1. beta-NiZn [Pm3̄m, No. 221]: PBE density of states within about 0.4 eV of the Fermi level 0.496 states/eV per atom
2. rock-salt cesium chloride [Fm3̄m, No. 225], under uniaxial strain of -2% in the [110] direction: HSE06 theoretical smallest direct gap 6.332 eV; vs lab value: unstrained CsCl (CsCl type, Pm-3m): band gap = 8.3 eV (mostly low-temperature values)
3. TlSe-type KInS₂ [I4/mcm, No. 140]: PBEsol elastic Debye temperature 232.4 K
4. hexagonal Ni₆TaGeSi [P6̄, No. 174]: r2SCAN density of states within about 0.2 eV of the Fermi level 0.425 states/eV per atom
5. cubic boron nitride [F4̄3m, No. 216], under uniaxial strain of -1.5% in the [111] direction: CHGNet 0.3.0 (machine-learned potential) volume 5.9 Å³/atom; vs lab value: unstrained BN (F-43m): volume = 5.91 Å³/atom (diffraction)
6. trigonal ordered Sn₀.₅Si₀.₅C [P3m1, No. 156], ordered P3m1 structure with 12% unlike-atom pairs: PET-OMat-S (machine-learned potential) formation energy 0.42 eV/atom
7. LaYAl2O6 [P-3m1]: r2SCAN theoretical smallest direct gap 4.395 eV
8. orthorhombic Ca₃SiSe [Imma, No. 74], (001) in-plane biaxial strain of -2%: PBEsol mean electron effective mass 0.55 m_e
9. tetragonal YPbPO [P4/mmm, No. 123]: PBE density of states within about 0.2 eV of the Fermi level 0.198 states/eV per atom, mean Fermi velocity 5.432 10⁵ m/s, shear modulus (Hill average) 41.26 GPa, Young's modulus (Hill average) 104.6 GPa, elastic constant C11 146.8 GPa, elastic constant C12 68.84 GPa
10. alpha-silicon nitride: MACE-MPA-0 (machine-learned potential) volume 10.6 Å³/atom; vs lab value: volume = 10.49 Å³/atom (diffraction)
11. 14H-silicon carbide [P3m1, No. 156]: revPBE theoretical band gap 1.81 eV; vs lab value: SiC (6H, P63mc): band gap = 2.86 eV (300 K)
12. Na4TiP2O9 [Cmme], +1% uniaxial strain along [001]: HSEsol theoretical smallest direct gap 4.550 eV
13. Ti2SiGe [Immm]: AM05 theoretical band gap 0.00 eV
14. zinc-blende InP [F-43m], +2.4% biaxial strain in the (001) plane: SevenNet-l3i5+D3(BJ) (machine-learned potential) volume 26.3 Å³/atom; vs lab value: unstrained InP (F-43m): volume = 25.27 Å³/atom (diffraction)
15. tetragonal Ga₂MoO₆ [P4₂/mnm, No. 136]: r2SCAN elastic Debye temperature 639.1 K
16. hexagonal MoSSe [P6̄m2, No. 187]: LDA theoretical band gap 0.70 eV; vs lab value: MoSSe (Janus 1H monolayer, P3m1): optical gap = 1.75 eV (monolayer, 77 K, photoluminescence)